DFT results

1. InZr₂C MAX phase (P6₃/mmc): DFT-r2SCAN mean density of states in a window of roughly ±0.2 eV centred on E_F 0.268 states/eV per atom
2. RuZrPb₂O₆ (P4mm), under an applied pressure of 7.5 GPa: DFT (LDA) mean density of states in a window of roughly ±0.2 eV centred on E_F 0.452 states/eV per atom, largest atomic spin magnetic moment 0.000 μ_B
3. Nb₂TaCN₂ (C2/m), under an applied pressure of 12 GPa: DFT-PBEsol atomic volume 10.4 Å³/atom
4. Al₈WTaTi₂ (Imm2): DFT-PBEsol atomic volume 15.4 Å³/atom
5. NiSn₃Te₄ (R3m): rev-vdW-DF2 atomic volume 28.8 Å³/atom
6. Ge₃Si (P3m1), [0001] axis strained uniaxially by -1%: PET-MAD-S 1.6 (machine-learned potential) atomic volume 22.0 Å³/atom
7. Ni₆BSn₂ (P6̄2m): DFT-PBEsol mean density of states in a window of roughly ±0.2 eV centred on E_F 0.476 states/eV per atom
8. Pt₂GeSi (Pmc2₁), +3.38% [001]/[100] shear strain: MACE-MPA-0 (machine-learned potential) ΔE vs. the undeformed cell 2.620 meV per atom, shear stress component 1.546 GPa
9. Mo₂SeS₃, 2D form, uniaxial ε = +1.6% along the shortest lattice translation: Stillinger-Weber (force field) ΔE vs. the undeformed cell 2.190 meV per atom, uniaxial stress (tension positive) 1.496 N/m
10. SnS₂, 2D form: LAK ionization potential (IP) 7.36 eV
11. Cd₄S₃Se (P4̄3m), [110] axis strained uniaxially by -2%: DFT-PBE atomic volume 26.8 Å³/atom
12. alpha-Ga₂O₃ (R3̄c): DFT (LDA) atomic volume 9.5 Å³/atom; vs experiment: Ga2O3 (C2/m): volume 10.44 Å³/atom (273 K, diffraction)